Task: estimate the PBEsol result for Co₃Ga₂B₂ (Cmmm) (in the Co₃Al₂B₂ lattice).
Answer: density of states within about 0.2 eV of the Fermi level 0.640 states/eV per atom

Task: estimate the PBEsol result for CaIrGaAl (R3m).
Answer: density of states within about 0.2 eV of the Fermi level 0.399 states/eV per atom, mean Fermi velocity 5.360 10⁵ m/s, shear modulus (Hill average) 38.68 GPa, Young's modulus (Hill average) 99.06 GPa, elastic constant C11 185.2 GPa and elastic constant C12 81.27 GPa

Measurements on Ta3Si (PTi3 type, P42/n) find a density of 14.11 g/cm³.
Task: estimate the r2SCAN result for Cr3Si-type Ta₃Si.
Answer: density 14.31 g/cm³, mean distance to the nearest neighbour 2.624 Å, lattice constant a 5.098 Å and mean distance from Ta to its 14 nearest neighbours 2.962 Å

Task: estimate the r2SCAN result for Ti₂Ir₃Al (P4/mmm) (remark: without LO-TO splitting).
Answer: highest zone-center phonon frequency 371 cm-1

Q: What does r2SCAN give for MgHgZn2Se4 (I-42m)?
A: The lattice constant a is 5.819 Å, the lattice constant c is 11.89 Å, the density is 5.541 g/cm³ and the mean distance to the nearest neighbour is 2.505 Å.

Q: What does PBEsol give for Ga₂SeS (P2/m) (remark: doubtful: it relaxed to a cell whose proportions differ from the given one's by over 8%)?
A: The lowest optical phonon at the zone centre (negative if imaginary) is 54.92 cm⁻¹.

Task: estimate the HSE06 result for Mg₂HfO₄ (C2/m).
Answer: calculated smallest direct gap 5.517 eV

Task: estimate the optB88-vdW result for W3Zn2CdAl6 (Fmmm).
Answer: volume 15.6 Å³/atom

Task: estimate the OFR2 result for NiAuIn (Imma) (+3% uniaxial strain parallel to [010]).
Answer: volume 18.2 Å³/atom

Task: estimate the optB88-vdW result for BaCu₂O₂ (I4₁/amd).
Answer: calculated smallest direct gap 1.495 eV

When unstrained Na3PS4 (P-421c) is measured, the highest zone-centre phonon is 570 cm⁻¹ (powder, 100 K, Raman).
Task: estimate the PBEsol result for Na₃PS₄ (Pmn2₁) (in the Ag₃PS₄ lattice) (remark: without LO-TO splitting).
Answer: highest zone-center phonon frequency 582 cm-1

When SnS2 (P-3m1) is measured, the band gap is 2.2 eV (2H, indirect).
Q: What does PBEsol+D3(BJ) give for 2H-SnS2 (P-3m1)?
A: The calculated band gap is 1.32 eV.

Q: What does PBEsol give for Al₃As₂Sb (Pmn2₁)?
A: The mean electron effective mass is 0.33 m_e.

Task: estimate the LDA result for InGa₃As₂N₂ (Pm) (remark: doubtful: it includes the strain energy of another functional's geometry).
Answer: energy of mixing from InGa3As4 and InGa3N4 in the Pm structure 213.4 meV/atom

Q: What does AM05 give for MgHg4Se2Te3 (R3m)?
A: The formation energy is -0.31 eV/atom.

Task: estimate the PBEsol result for K₂TlVSe₄ (I4̄2m) (+2% uniaxial strain parallel to [001]) (remark: without LO-TO splitting).
Answer: highest zone-center phonon frequency 370 cm-1